Within PBEsol, Mo4Nb2PtRu (Pmmm, No. 47) (remark: without LO-TO splitting) is found to have a highest Γ-point phonon frequency of 332 cm^-1. Fe2NiW (P4/mmm, No. 123) (under an applied pressure of 5 GPa) was studied in PBEsol, where its lowest optical-branch frequency at the BZ center (negative for an imaginary mode) equals 155.4 cm^-1. Within HISS, CaCd3La2 (P4/mmm, No. 123) is found to have a calculated band gap of 0.00 eV. Ga2InN2Sb (Cm, No. 8) was studied in r²SCAN+rVV10+SOC (remark: doubtful), where its density of electronic states g(E) within roughly 0.4 eV on either side of the Fermi level equals 0.155 states/eV per atom. Br5ClLuRb3 (P1, No. 1) was studied in PBEsol, where its calculated band gap equals 4.34 eV. Within HSE06, CaCu4Cd (F-43m) (on the lattice of CaCu4In) (remark: without LO-TO splitting) is found to have a highest Γ-point phonon frequency of 229 cm^-1. Within HSE06, La6SbAs3Se2 (C2) is found to have a formation energy per atom of -1.94 eV per atom. Pd2Ta3 (I4/mmm, No. 139) ((001)-plane biaxial strain: +2%) was studied in PBEsol, where its atomic volume equals 16.7 Å³/atom. Within HSE06, Ga2Ge2O7 (Fd-3m, No. 227) is found to have a calculated band gap of 2.87 eV. Within r2SCAN, F2H4K3Na3 (Cm, No. 8) is found to have a me* of 0.64 m_0. Within PBEsol, As2Na4Zn (R-3m, No. 166) ((0001)-plane biaxial strain: -1.6%) is found to have a calculated lowest direct bandgap of 0.681 eV. Within PBEsol, Al3As2GaNP (Cm, No. 8) is found to have an atomic volume of 18.5 Å³/atom. F2IK (P63/mmc, No. 194) ((10-10)-plane biaxial strain: -3%) was studied in HSE06, where its lowest optical-branch frequency at the BZ center (negative for an imaginary mode) equals -30.71 cm^-1. Ga2In2PSb3 (P3m1, No. 156) was studied in PBEsol, where its lowest optical-branch frequency at the BZ center (negative for an imaginary mode) equals 28.84 cm^-1. Within r²SCAN+rVV10, 1T-niobium(IV) telluride (uniaxially strained by +0.75% along [11-20]) is found to have an atomic volume of 27.2 Å³/atom. As measured, unstrained NbTe2 (C2/m) has a volume of 26.20 Å³/atom (diffraction). Within PET-OMAD-S (machine-learned potential), lanthanum orthovanadate (I41/a, No. 88) (initial space group C2/c) is found to have an atomic volume of 13.6 Å³/atom. In experiments on LaVO4 (P21/c), the volume is 13.90 Å³/atom (293 K, diffraction). Within HSE06, CuMgRhZn (Pmmm, No. 47) is found to have a density of electronic states g(E) within roughly 0.2 eV on either side of the Fermi level of 0.223 states/eV per atom and an avg. Fermi velocity vF of 7.688 10⁵ m/s. Within PET-OMAD-S (machine-learned potential), Ge2Si2Sn (Cm, No. 8) (under an applied pressure of 1 GPa) is found to have a lowest optical-branch frequency at the BZ center (negative for an imaginary mode) of 48.28 cm^-1. Within r2SCAN, TaTe4Tl3 (I-43m, No. 217) is found to have a lowest optical-branch frequency at the BZ center (negative for an imaginary mode) of 24.42 cm^-1. Al2GaN4Sc (P2/m, No. 10) was studied in PET-OMAD-S (machine-learned potential), where its formation energy per atom equals -1.21 eV per atom. Within HSEsol, Ag2Cu (P4/nmm) is found to have a density of electronic states g(E) within roughly 0.2 eV on either side of the Fermi level of 0.220 states/eV per atom. Within LDA, CGe2Sn3 (I-4m2, No. 119) is found to have a lowest optical-branch frequency at the BZ center (negative for an imaginary mode) of 52.04 cm^-1. Within r2SCAN, AgCl4Cu3 (I-42m, No. 121) ((001)-plane biaxial strain: -0.8%) is found to have a lowest optical-branch frequency at the BZ center (negative for an imaginary mode) of 12.90 cm^-1. Within MS1, TaMoPt2 (Pmmm) is found to have a density of electronic states g(E) within roughly 0.2 eV on either side of the Fermi level of 0.705 states/eV per atom and an avg. Fermi velocity vF of 3.828 10⁵ m/s.